DFT results

Ga2Rb2Sb2O7 in No. 164 was studied in r2SCAN, where its volume equals 19.1 Å³ per atom.
ZnLi2GeS4 in No. 7 was studied in r2SCAN, where its volume equals 20.1 Å³ per atom. In experiments on ZnLi2GeS4 (Pc), the volume is 19.84 Å³/atom (296 K, diffraction).
Within r2SCAN, MgAgSb in F-43m is found to have a volume of 23.0 Å³ per atom. In experiments on MgAgSb (I-4c2), the volume is 22.27 Å³/atom (diffraction).
Within r²SCAN+rVV10, tantalum nickel telluride (TaNiTe2) in No. 53 is found to have a volume of 22.7 Å³ per atom.
strontium niobium tungsten oxide (Sr24NbW7O48) in No. 2 was studied in r²SCANh, where its volume equals 14.3 Å³ per atom.
Sc5As4Te in No. 71 was studied in LDA, where its volume equals 20.1 Å³ per atom.
disodium hexatitanate (Na2Ti6O13) in No. 12 was studied in r2SCAN, where its volume equals 12.2 Å³ per atom. Experimentally, it has a volume of 12.20 Å³/atom (diffraction).
Within r2SCAN, strontium palladium zinc phosphide (Sr2Pd7ZnP3) in No. 119 is found to have a volume of 17.5 Å³ per atom.
Within r2SCAN, strontium iridium aluminum silicide (SrIrAl4Si2) in No. 123 is found to have a volume of 18.5 Å³ per atom.
Within r²SCAN+rVV10, NiPdSb6 in C2/m is found to have a volume of 25.2 Å³ per atom.
Within r2SCAN, nickel carbide (Ni32C) in No. 221 (ISPIN = 1) is found to have a volume of 10.3 Å³ per atom.
VBiSb14Te24 in No. 8 was studied in r²SCAN+rVV10, where its volume equals 32.5 Å³ per atom.